Calculated properties

compound, symmetry, case, expt., method, remark, computed band gap E_g [eV]
MnNiPd₆S₈, No. 10, uniaxially strained by -0.5% along [100], -, BEEF-vdW, -, 0.00
ordered GaP₀.₆As₀.₄, No. 5, "-3% (010) biaxial strain, out-of-plane dimension fixed", "unstrained GaP0.6As0.4 (alloy, F-43m): band gap = 2.1 eV (300 K)", GGA-PBEsol, -, 1.10
Au₂F₆Li, No. 150, -, -, GGA-PBEsol, -, 0.00
Cu₄Mg₃PdZn, No. 42, -, -, r2SCAN+SOC, -, 0.00
CuMnGaS3, P1, spins up-down-up-down, -, HSE06, -, 1.79
PdGeS, Pca21, -0.75% biaxial strain in the (010) plane, -, HSE06, -, 0.58
GaLi₈, No. 139, -, -, r²SCAN, -, 0.00
B2SbAs, Cm, +2% uniaxial strain along [100], -, WC, -, 0.56
Ge₃O₈Sn₂, No. 12, lattice fixed to that of Zn₂Ge₃O₈, -, HSE06, -, 2.65
ordered Mg₀.₂₅Hg₀.₇₅S, No. 160, "+2.4% (0001) biaxial strain, out-of-plane dimension fixed", -, GW (G₀W₀@r2SCAN), -, 0.64
UO3, P212121, +5.4% shear strain between [100] and [010], unstrained UO3 (phase not stated): band gap = 2.3 eV, SOGGA11-X, -, 6.14
alpha-CF₄, -, -, -, mBEEF, -, 9.93
rutile F₂Ni, No. 136, -, band gap = 9.0 eV, MS-B86bl, not the ground state, 2.05
ordered Si₀.₅Ge₀.₅, No. 186, -, "Si0.5Ge0.5 (alloy, amorphous): optical gap = 1.43 eV (film, hydrogenated a-Si,Ge:H, about 50 at.% Ge, magnetron sputtered, Tauc plot)", r2SCAN0, -, 1.91
stannite Cu₂SiTe₄Zn, -, ε_biax = -1.5% in the (110) plane, "unstrained Cu2SiTe4Zn (tetragonal, I-42m): band gap = 1.47 eV", HSE06, -, 0.95
ordered In₀.₈Al₀.₂P₀.₆As₀.₄, No. 44, -, -, PBE0, -, 1.75
AuSbSe, No. 12, under 4 GPa, -, HSE06, -, 0.00
C₂N₂S₃, No. 62, lattice fixed to that of C₂N₂Se₃, -, GW (G₀W₀@r2SCAN), -, 5.24
Br₄C₄S₃, No. 2, -, -, HSE06+D3(BJ), -, 2.50
CaCl₄I₂RbV, No. 5, ferromagnetic (001) sheets with alternating magnetization, -, HSE06, -, 2.67
Al₂Ru, No. 139, "under uniaxial strain of +1% in the [001] direction, other dimensions fixed", "unstrained Al2Ru (Fddd): band gap = 0.3 eV (polycrystal, 95% dense, Arrhenius fit of resistivity above 500 K)", r²SCAN, -, 0.00
FeGaO₈Ta₂, No. 8, -, -, HSE06, doubtful: two programs disagree under PBEsol, 3.30
FeIn₂Rh₄Zn, No. 123, -, -, HSE12, -, 0.00
Bi₂Ge₂Te₅, No. 8, -, -, GLLB-SC, -, 0.60